DFT results

| formula | symmetry | case | method | remark | result | lab value |
|---|---|---|---|---|---|---|
| Nb2GaC (niobium gallium carbide) | R-3m, no. 166 | - | PET-OMAD-S (machine-learned potential) | - | energy per atom referenced to the R3m structure 37.91 meV/atom | - |
| Cu3AsSe3S | R3m, no. 160 | - | PET-OMat-S (machine-learned potential) | - | heat of formation -0.2 eV atom⁻¹ | - |
| AlBN2 | P3m1, no. 156 | -1% (0001) biaxial strain | DFT-LDA | - | computed lowest direct band-gap energy E_dir 5.386 eV | - |
| Sc2TiN2 (scandium titanium nitride) | R-3m, no. 166 | - | GGA-PBEsol | - | bulk elastic modulus 142 GPa | - |
| TaIrCo4 | F-43m | - | HSE06 hybrid DFT | - | DOS within ~0.2 eV of E_F 0.449 states/eV per atom; spin polarisation in the vicinity of the Fermi level -80.09 %; maximum local spin moment 2.144 μ_B | - |
| TaPt6Al intermetallic | P4/mmm, no. 123 | - | EAM (force field) | - | second-order elastic constant C44 64.15 GPa; VRH Poisson's ratio 0.408; longitudinal sound velocity v_l (polycrystalline) 3.872 km s⁻¹; v_t (polycrystal) 1.522 km s⁻¹; θ_D^el 206.4 K | - |
| ZnPb2S3 | Immm | - | r2SCAN meta-GGA | - | CBM effective mass 0.25 m0 | - |
| ordered Ba0.5Sr0.5Ag2GeSi | Amm2, no. 38 | - | PET-OMAD-S (machine-learned potential) | - | heat of formation -0.3 eV atom⁻¹ | - |
| CdIn2GeN4 | I-42m | - | PET-OMat-S (machine-learned potential) | - | Hill shear modulus 54.11 GPa; Hill-averaged Young's modulus 142.3 GPa; second-order elastic constant C11 181.9 GPa; second-order elastic constant C12 98.05 GPa; second-order elastic constant C13 111.2 GPa; second-order elastic constant C33 152.2 GPa | - |
| LaSn intermetallic | Cmcm, no. 63 | - | LAK | - | DOS within ~0.2 eV of E_F 0.672 states/eV per atom; Fermi velocity averaged over the Fermi surface 3.910 10⁵ m/s | - |
| MoIn | P21/m | - | GGA-PBEsol | - | DOS within ~0.2 eV of E_F 0.644 states/eV per atom; Fermi velocity averaged over the Fermi surface 4.601 10⁵ m/s; unscreened plasma energy averaged over polarisation directions 4.859 eV; directionally averaged resistivity–mean free path product 11.01 10⁻¹⁶ Ω m² | - |
| Ga4NP2As | Pmm2, no. 25 | cell parameters taken from Ga4NP2Sb | HSE06 hybrid DFT | without LO-TO splitting | highest-frequency Γ mode without LO–TO splitting 451 cm⁻¹ | - |
| Sr2MgZr3N6 (strontium magnesium zirconium nitride) | C2/m, no. 12 | - | DFT-LDA | doubtful: the cell and its end members may not have kept one structure | E_mix (ref. SrZrN2 and MgZrN2, both R-3m) 70.34 meV/atom | - |
| MgRuCuSn | F-43m | - | BEEF-vdW | - | DOS within ~0.2 eV of E_F 0.544 states/eV per atom; Fermi velocity averaged over the Fermi surface 5.676 10⁵ m/s; Hill shear modulus 31.27 GPa; Hill-averaged Young's modulus 85.91 GPa; second-order elastic constant C11 123.5 GPa; second-order elastic constant C12 108.2 GPa | - |
| ZrW2S6 (zirconium tungsten sulfide) | C2/m, no. 12 | - | r2SCAN+D3(BJ) | - | computed energy band gap 0.0 eV | - |
| Cs2Cd3Zr2S8 (cesium cadmium zirconium sulfide) | P-1, no. 2 | - | r2SCAN+rVV10 | doubtful | CBM effective mass 1.91 m0 | - |
| La2OTeS | Ima2, no. 46 | - | GW (G0W0@r2SCAN) | - | computed energy band gap 1.7 eV | - |
| LaZrTaO6 (lanthanum zirconium tantalum oxide) | P-31c, no. 163 | - | MACE-MPA-0 (machine-learned potential) | - | Hill shear modulus 54.84 GPa; Hill-averaged Young's modulus 144.8 GPa; second-order elastic constant C11 251.7 GPa; second-order elastic constant C12 126.1 GPa; second-order elastic constant C13 88.08 GPa; second-order elastic constant C33 154.8 GPa | - |
| RhLiCu4 intermetallic | F-43m, no. 216 | - | vdW-DF-cx | - | heat of formation 0.1 eV atom⁻¹ | - |
| La3AuAl3Si2 (lanthanum gold aluminum silicide) | P-62m, no. 189 | - | HSE03 | - | mean atomic volume 23 Å^3/atom | - |
| Pd2PtSn intermetallic | P4/mmm, no. 123 | -4.5% (001) biaxial strain | rVV10 | - | mean atomic volume 16 Å^3/atom | - |
| Bi2OS2 | P4/nmm, no. 129 | - | mBEEF | - | computed energy band gap 1.1 eV | optical gap 0.99 eV (from a Tauc plot that assumes a direct transition, at an unstated temperature, by diffuse reflectance, on a powder) |
| Ga2AlAsSb2 | I-4m2, no. 119 | -3% strain applied along the [110] axis | mBEEF | - | DOS within ~0.2 eV of E_F 0.362 states/eV per atom; σ (uniaxial, tension positive) -3.404 GPa | - |
| Sc2AuZn intermetallic | P4/mmm, no. 123 | - | GGA-PBEsol | without LO-TO splitting | highest-frequency Γ mode without LO–TO splitting 233 cm⁻¹ | - |
| Y2Ir3Ga | R-3m | - | SCAN+rVV10 | - | DOS within ~0.2 eV of E_F 0.564 states/eV per atom | - |
| Hg2Mg4S3Se3 | P3m1, no. 156 | - | r2SCAN+D4 | - | computed energy band gap 1.2 eV | - |
| Ruddlesden-Popper K3Zn2F7 | - | +0.8% (100) biaxial strain | PET-MAD-S 1.6 (machine-learned potential) | - | E(ε) − E(0) 0.664 meV/atom; direction-averaged in-plane stress σ_ip (positive for tension) 0.928 GPa | - |
| La3RuZn2 intermetallic | P4/mmm, no. 123 | -0.8% (001) biaxial strain | GGA-PBEsol | without LO-TO splitting | highest-frequency Γ mode without LO–TO splitting 133 cm⁻¹ | - |
| ordered Sc0.25Al0.75N | P3m1, no. 156 | -1% (0001) biaxial strain | r2SCAN meta-GGA | - | E(ε) − E(0) 2.843 meV/atom; direction-averaged in-plane stress σ_ip (positive for tension) -3.885 GPa | - |
| Ba2TiGeO6 | Fm-3m | - | M06-2X | - | computed energy band gap 7.8 eV | - |
| ordered BiSbSTe1.5Se0.5 | Cm, no. 8 | - | HSEsol | doubtful: it includes the strain energy of another functional's geometry | E_mix (ref. BiSbSTe2 and BiSbSSe2, both Cm) 15.67 meV/atom | - |
| Li2ReBr6 (lithium rhenium bromide) | R-3, no. 148 | - | rVV10 | not the ground state | Hill shear modulus 10.50 GPa; Hill-averaged Young's modulus 26.72 GPa; second-order elastic constant C11 44.12 GPa; second-order elastic constant C12 13.57 GPa; second-order elastic constant C13 9.18 GPa; second-order elastic constant C33 28.65 GPa | - |